## MnCoSiO4 in Pnma
r2SCAN results
largest on-site spin moment: 4.540 Bohr magnetons

## rhombohedral ScBiO3 in R3c
MACE-MPA-0 (machine-learned potential) results
heat of formation: -2.53 eV/atom

## BaSrAl8 in Cmmm, +0.8% uniaxial strain along [100]
PBE results
a-axis lattice constant: 6.438 Å
b: 11.27 Å
c lattice constant: 6.376 Å
volumetric mass density: 3.164 g/cc
mean nearest-neighbor separation: 2.837 Å
d_min(Sr–first shell): 3.454 Å

## Ba2FeCoO6 in Fm-3m
LDA results
heat of formation: -2.11 eV/atom

## rhombohedral LiOH in R3m, -3% strain applied along the [0001] axis
SevenNet-l3i5 (machine-learned potential) results
volume: 8.0 Å^3/atom
expt.: unstrained LiOH (P4/nmm): volume 9.08 Å³/atom (diffraction)

## trigonal MoSeS in P-3m1
GFN1-xTB (tight binding) results
remark: doubtful: it relaxed to a cell whose proportions differ from the given one's by over 8%
volume: 19.0 Å^3/atom

## cubic PtAu in Pm-3m
PW91 results
density of electronic states g(E) within roughly 0.2 eV on either side of the Fermi level: 0.758 states/eV per atom
average band velocity magnitude at EF: 4.258 10⁵ m/s
polycrystalline shear modulus in the Voigt-Reuss-Hill approximation: 28.87 GPa
Hill-averaged Young's modulus: 82.42 GPa
E − E(P-6m2): 74.22 meV per atom
Hill-averaged Poisson ratio: 0.427

## monoclinic CoPd2NiGe4 in Pm
optB88-vdW results
density of electronic states g(E) within roughly 0.2 eV on either side of the Fermi level: 0.317 states/eV per atom